terbium orthoferrite (Pnma, no. 62) by B3LYP => formation energy from the elements -2.84 eV atom⁻¹ [observed: formation enthalpy -1384 kJ/mol (compiled experimental thermochemistry)]
osmium sesquisilicide (Pbcn, no. 60) by r2SCAN0 => formation energy from the elements -0.64 eV atom⁻¹ [observed: formation enthalpy -49.5 kcal/mol (298 K)]
FeBr2 (P-3m1) by OFR2 => formation energy from the elements -0.52 eV atom⁻¹ [observed: formation enthalpy -60.02 kcal/mol, or -0.8676 eV/atom (298 K)]
Ni$_2$Mo$_3$O$_8$ (P6$_3$mc, no. 186) by DFT-r2SCAN => formation energy from the elements -1.82 eV atom⁻¹
CaCu5-type lanthanum pentanickel by BLYP => formation energy from the elements -0.34 eV atom⁻¹ [observed: formation enthalpy -157.8 kJ/mol (298 K, direct reaction calorimetry)]
terbium iron garnet (Tb$_3$Fe$_5$O$_{12}$) by vdW-DF3-opt2 => formation energy from the elements -2.37 eV atom⁻¹
hexagonal Laves phase zirconium dialuminide by vdW-DF3-opt2 => formation energy from the elements -0.55 eV atom⁻¹ [observed: formation enthalpy -168.9 kJ/mol (C14 Laves, MgZn2 type (hP12), 298 K, solution calorimetry in liquid Al)]
B2 ScRh (Pm-3m) by MS2 => formation energy from the elements -0.99 eV atom⁻¹ [observed: formation enthalpy -189 kJ/mol (powder, direct synthesis calorimetry)]
bismutocolumbite (bismuth niobate) by revPBE => formation energy from the elements -1.97 eV atom⁻¹
zircon-type yttrium chromate(V) by r2SCAN+D4 => formation energy from the elements -2.88 eV atom⁻¹
CsMnBr3 (P63/mmc) by AM05 => formation energy from the elements -1.17 eV atom⁻¹
calcium magnesium orthosilicate olivine by BEEF-vdW => formation energy from the elements -3.01 eV atom⁻¹ [observed: formation enthalpy -2261.9 kJ/mol (298 K)]
Zn$_2$MoO$_4$(SeO$_3$) (P2$_1$, no. 4) by vdW-DF-cx => formation energy from the elements -1.52 eV atom⁻¹
alpha-lithium zinc phosphate by HSEsol => formation energy from the elements -2.33 eV atom⁻¹
pyrochlore ytterbium titanate by revPBE => formation energy from the elements -2.85 eV atom⁻¹
V5Si3 (I4/mcm) by rev-vdW-DF2 => formation energy from the elements -0.57 eV atom⁻¹ [observed: formation enthalpy -400 kJ/mol, or -0.52 eV/atom (298 K)]
Cs2HgSn3S8 (P212121) by optB88-vdW => formation energy from the elements -0.68 eV atom⁻¹
WCl4 (C2/m) by r2SCAN+U+rVV10 => formation energy from the elements -0.98 eV atom⁻¹ [observed: formation enthalpy -443.1 kJ/mol (298 K)]
Ti$_2$InC (P6$_3$/mmc, no. 194) by LAK => formation energy from the elements -0.70 eV atom⁻¹
CoNb2O6 (Pbcn) by revPBE => formation energy from the elements -2.08 eV atom⁻¹
Ba2YTaO6 (Fm-3m) by RPBE => formation energy from the elements -2.99 eV atom⁻¹
chromium germanium carbide MAX phase by DFT (LDA) => formation energy from the elements -0.17 eV atom⁻¹
CsCuZrS3 (Cmcm) by DFT-PBEsol => formation energy from the elements -1.34 eV atom⁻¹
chalcopyrite zinc silicon phosphide (I-42d, no. 122) by BLYP => formation energy from the elements -0.35 eV atom⁻¹ [observed: formation enthalpy -123.9 kJ/mol]